Calculated properties

According to r2SCAN meta-GGA, rhombohedral Ti3NiS6 in R-3, #148 has a V/N of 17 Å^3/atom. When it is measured, the volume is 16.95 Å³/atom (diffraction). At the r2SCAN meta-GGA level, orthorhombic Ni3Fe in Pmmm, #47 shows a calculated band-gap energy of 0.0 eV.